Simulation summary

| crystal | space group | case | lab value | theory | remark | volume [Å³ per atom] |
|---|---|---|---|---|---|---|
| La2ZnSb4 | P-4m2 | - | - | PET-MAD-S 1.6 (machine-learned potential) | - | 29 |
| HfTa2Si2 | #127 | - | - | MACE-MPA-0 (machine-learned potential) | - | 16 |
| CuC2N3 | #62 | at 12 GPa | - | MACE-MPA-0 (machine-learned potential) | - | 10 |
| Sr6TaO8 | #225 | -3% biaxial strain in the (001) plane | - | MS-PBEl | - | 18 |
| Fe2Co2Pt5Au3 | Cm | - | - | PET-OMat-S (machine-learned potential) | - | 15 |
| WV2C | #63 | +3% uniaxial strain along [100] | - | r2SCAN | - | 11 |
| C14H10 | P21 | at 1 GPa | C14H10 (P21) at ambient pressure: volume 10.09 Å³/atom (diffraction) | r2SCAN+D3(BJ) | - | 9 |
| YLu2Au3 | #123 | - | - | PBEsol | - | 21 |
| Cs2Sr2STe2 | #12 | - | - | HSE06 | - | 47 |
| Ga2B6N5P3 | #156 | - | - | MACE-MPA-0 (machine-learned potential) | - | 10 |
| ilmenite-type LiNbO3 | R-3 | +1.5% uniaxial strain along [1-100] | unstrained LiNbO3 (R-3): volume 11.26 Å³/atom (diffraction) | PBEsol | - | 11 |
| Cd3Y2O6 | #160 | - | - | PBEsol | - | 16 |
| Ga4Al2N3AsP2 | R3 | +2.4% biaxial strain in the (0001) plane | - | r2SCAN | - | 16 |
| Ti5VSn2O2 | Amm2 | at 3 GPa | - | PET-OMat-S (machine-learned potential) | doubtful: it relaxed to a cell whose proportions differ from the given one's by over 8% | 15 |
| CuOBr | #33 | - | - | rVV10 | - | 20 |
| FeMnPt3Ni | #99 | at 6 GPa | - | PET-OMat-S (machine-learned potential) | not the ground state | 13 |